Crystal & Space group & System & Functional & Remark & Top optical phonon [cm-1] & experiment \\
\hline
trigonal yttrium oxysulfide & - & - & MACE-MPA-0 (machine-learned potential) & without LO-TO splitting & 410 & - \\
lead(II) oxide (PbO) & - & atomically thin sheet, +1.5% biaxial strain in its plane & WC & without LO-TO splitting & 466 & - \\
layered hexagonal AlN & P63/mmc & started as P63/mmc & DFT-PBE & without LO-TO splitting & 677 & AlN (F-43m): highest zone-centre phonon 646 cm⁻¹ (film, infrared spectroscopic ellipsometry) \\
ordered Mg0.5Cd0.5S0.5Te0.5 & R3m, No. 160 & +1% biaxial strain in the (11-20) plane & DFT-PBE & without LO-TO splitting & 254 & - \\